At the r2SCAN+rVV10 level, C6H18Cl4P2Si (space group P21/c) (1 GPa) (remark: doubtful) shows an effective mass of electrons of 2.40 m₀.

At the optB88-vdW level, antiperovskite Ca3SnO (space group Pm-3m) (0.5 GPa) shows a calculated E_gap of 0.0 eV.

At the DFT-LDA level, TiCoB2 (titanium cobalt boride) (space group P21/c) shows a D(E) averaged from about 0.4 eV below to about 0.4 eV above E_F of 0.587 states/eV per atom.

According to HSE03, zeta-Mn2N (remark: doubtful: it relaxed to a cell whose proportions differ from the given one's by over 8%) has a V/N of 13 Å3/atom.

According to r²SCAN, Ba2BiSbO6 (space group Cm) has an E_f of -2.2 eV/atom.

At the SOGGA level, CsMoSeO6 (space group P312) shows a calculated E_gap of 0.0 eV.

According to r2SCAN+SOC, CaBeSbH (space group P3m1) has an effective mass of electrons of 0.47 m₀.

According to DFT-LDA, MoNi4 (space group I4/m) (+2% biaxial strain in the (110) plane) has a calculated E_gap of 0.0 eV. When unstrained MoNi4 (I4/m) is measured, the band gap is 0 eV (metallic, no gap).

At the r²SCAN level, InAl3AsSb3 (space group P3m1) shows a hole eff. mass (directional harmonic avg.) of 0.198 m₀.

According to GGA-PBEsol, YbRuO3 (ytterbium ruthenium oxide) (space group Pnma) (remark: doubtful) has a D(E) averaged from about 0.4 eV below to about 0.4 eV above E_F of 1.935 states/eV per atom and a near-E_F spin polarization of -58.74 %.

According to HSEsol, UCu2Si2 (uranium copper silicide) (space group I4/mmm) has a net magnetization of 0.5 μ_B/atom. In the lab, UCu2Si2 (I4/mmm) shows a saturation moment per atom of 0.35 μB (single crystal, 2 K, magnetisation).

According to GGA-PBEsol, BiAlH6 (bismuth aluminum hydride) (space group Fm-3m) has an optical reflectivity at a wavelength of 589 nm of 45.38 %, an extinction coefficient κ (λ = 589 nm) of 2.458 and a real part of the complex refractive index at 193 nm of 0.817.

At the r2SCAN+SOC level, HfCrRuAl (space group F-43m) (+2.4% biaxial strain in the (111) plane, other dimensions held) shows a largest single-site spin moment (m_max) of 3.313 Bohr magnetons and a largest orbital moment magnitude on any atom of 0.031 Bohr magnetons.

At the PET-OMat-S (machine-learned potential) level, Sc6ZnS2 (space group P-62c) shows a bulk modulus of 75 GPa.

At the GGA-PBEsol level, AlB2-type YSi2 (+2% uniaxial strain parallel to [0001]) shows a D(E) averaged from about 0.2 eV below to about 0.2 eV above E_F of 0.578 states/eV per atom, a mean Fermi speed of 6.996 10⁵ m/s and a stress along the uniaxial loading direction (positive for tension) of 2.244 GPa.

According to HSE, MgPbP2 (magnesium lead phosphide) (space group I-42d) (+0.8% uniaxial strain parallel to [001]) has an effective mass of electrons of 0.11 m₀.

At the r²SCAN level, Ba2In5Al3 (space group P-4m2) (+0.75% biaxial strain in the (001) plane) shows an ε_⊥ (normal to the (001) plane) of -0.471 %.

According to GFN1-xTB (tight binding), Nb5Se4 (niobium selenide) (space group I4/m) (-1.5% uniaxial strain parallel to [100]) has a D(E) averaged from about 0.2 eV below to about 0.2 eV above E_F of 1.500 states/eV per atom.

At the r2SCAN+SOC level, RhRu5 (space group Cmmm) shows a calculated E_gap of 0.0 eV.

According to r²SCAN, Y3TaO7 (yttrium tantalum oxide) (space group Cmcm) (-3% biaxial strain in (010), no Poisson relaxation) has a hole eff. mass (directional harmonic avg.) of 1.819 m₀, a strain energy of 33.77 meV/atom and an average in-plane stress (tensile positive) of -14.13 GPa.

According to MACE-MPA-0 (machine-learned potential), La2IrO5 (lanthanum iridium oxide) (space group I4/m) (under biaxial strain of +1.6% in the (100) plane) has a V/N of 16 Å3/atom.

At the r²SCAN level, Hf2Zr3N4 (hafnium zirconium nitride) (space group P-3m1) (+3% biaxial strain in (0001), no Poisson relaxation) (remark: doubtful) shows a strain energy of 37.23 meV/atom.

At the DSH level, cotunnite (PbCl2) (+2.25% [010]/[100] shear strain) shows a calculated E_gap of 5.5 eV. Experimentally, unstrained PbCl2 (orthorhombic, Pnma) has a band gap of 4.88 eV (298 K).

According to DD-r2SCANH, Zn3CrO6 (zinc chromium oxide) (space group R3) has a calculated E_gap of 1.2 eV.

At the GGA-PBEsol level, Sc8VCu2 (space group C2/m) shows a D(E) averaged from about 0.4 eV below to about 0.4 eV above E_F of 0.993 states/eV per atom, a near-E_F spin polarization of -12.15 % and a largest single-site spin moment (m_max) of 2.125 Bohr magnetons.

According to AM05, LaRuCoSi2 (lanthanum ruthenium cobalt silicide) (space group I-4m2) (remark: doubtful: it includes the strain energy of another functional's geometry) has an E_f of -0.8 eV/atom.

According to HSE03, VCo (space group Pm-3m) (+3% uniaxial strain along [111], other dimensions held) has a D(E) averaged from about 0.2 eV below to about 0.2 eV above E_F of 0.283 states/eV per atom, a near-E_F spin polarization of 58.80 % and a largest single-site spin moment (m_max) of 1.828 Bohr magnetons.

At the rev-vdW-DF2 level, Se3Te2 (space group Cc) (under biaxial strain of +2.4% in the (001) plane) shows a hole eff. mass (directional harmonic avg.) of 0.807 m₀, a strain energy of 1.060 meV/atom and an average in-plane stress (tensile positive) of 0.243 GPa.

At the GGA-PBEsol level, Y2SnN (yttrium tin nitride) (space group P63/mmc) shows a C33 of 196.4 GPa, a C44 of 64.58 GPa, a Poisson's ratio (Voigt–Reuss–Hill average) of 0.239, a v_L (polycrystal) of 5.394 km s⁻¹, a speed of sound (shear waves, polycrystal) of 3.159 km s⁻¹ and a Debye temperature (elastic) of 382.9 K.

At the PET-MAD-S 1.6 (machine-learned potential) level, intermetallic Ba3SrTa4Ir4 (space group I4mm) shows an E_f of -0.4 eV/atom.

According to SG4, BaPdZn3 (space group Pm-3m) has a Poisson's ratio (Voigt–Reuss–Hill average) of 0.326, a v_L (polycrystal) of 3.838 km s⁻¹, a speed of sound (shear waves, polycrystal) of 1.949 km s⁻¹ and a Debye temperature (elastic) of 229.1 K.

At the MACE-MPA-0 (machine-learned potential) level, CaCo2AsP (space group I4mm) (remark: doubtful: it relaxed to a cell whose proportions differ from the given one's by over 8%) shows a V/N of 16 Å3/atom.